Simulation summary

Q: What does GGA-PBEsol give for PZO (space group Amm2, #38) (biaxially strained by +3% in the (100) plane) (remark: without LO-TO splitting)?
A: The highest optical phonon frequency at Γ is 560 cm-1.

In the lab, unstrained KFe2As2 (ThCr2Si2 type, I4/mmm) shows a = 3.842, c = 13.861 Å (X-ray diffraction).
Q: What does GGA-PBE give for KFe2As2 (space group I4/mmm, #139) (-3% uniaxial strain parallel to [110])?
A: The unit-cell parameter a is 3.677 angstrom, the c lattice constant is 14.53 angstrom, the D_calc is 5.086 g/cm³, the ⟨dNN⟩ is 2.548 angstrom, the shortest K–neighbor distance in the first coordination shell is 3.354 angstrom and the first-shell K bond distance (max.) is 4.070 angstrom.

Q: What does SCAN give for Eu2ZnAl3 (space group R-3m, #166)?
A: The largest local magnetic moment (spin contribution) is 6.627 μ_B.

Q: What does optB88-vdW give for I-gold(I) bromide (biaxially strained by -1.5% in the (001) plane)?
A: The conduction-band effective mass is 0.66 mₑ.

As measured, Cr3Se4 (C2/m) has an ordered moment of 3 μB (for Cr, 4.2 K, Cr II site).
Task: estimate the LAK result for monoclinic Cr3Se4.
Answer: electronic density of states near the Fermi level (within about 0.2 eV) 0.244 states/eV per atom, spin polarization near the Fermi level 100 % and largest local magnetic moment (spin contribution) 3.565 μ_B

Task: estimate the r2SCAN+D4 result for rock-salt bismuth monoselenide (remark: doubtful).
Answer: mean Fermi speed 10.27 10⁵ m/s

Task: estimate the PBEsol+D3(BJ) result for alpha-magnesium chloride ((0001) biaxial strain, ε∥ = +3%, ε⊥ = 0).
Answer: E_strained − E_unstrained 8.821 meV atom⁻¹ and average in-plane stress (tensile positive) 2.531 GPa

Q: What does SevenNet-l3i5 (machine-learned potential) give for BaSr2O3 (space group P-3m1, #164) (-3% uniaxial strain parallel to [0001]) (remark: without LO-TO splitting)?
A: The highest optical phonon frequency at Γ is 401 cm-1.

When CsPbF3 (Pm-3m) is measured, the volume is 21.77 Å³/atom (diffraction).
Task: estimate the GGA-PBEsol result for cubic perovskite cesium lead fluoride.
Answer: cell volume per atom 22.2 Å³ per atom

Q: What does GGA-PBEsol give for cesium germanium trichloride (space group Pm-3m, #221) (with the lattice vectors of CsGeBr3)?
A: The hole conductivity effective mass (directional harmonic mean) is 0.144 mₑ, the Voigt–Reuss–Hill shear modulus is 10.95 GPa, the Hill-averaged Young's modulus is 26.55 GPa, the C11 is 32.92 GPa and the C12 is 6.58 GPa.

Q: What does GGA-PBEsol give for Mg3SeTe2 (space group Imm2, #44) (biaxially strained by +1.5% in the (010) plane)?
A: The E_strained − E_unstrained is 2.634 meV atom⁻¹ and the average in-plane stress (tensile positive) is 0.935 GPa.

Task: estimate the GGA-PBE result for barium monosilicide (space group Cmcm, #63).
Answer: electronic density of states near the Fermi level (within about 0.2 eV) 0.319 states/eV per atom and mean Fermi speed 3.000 10⁵ m/s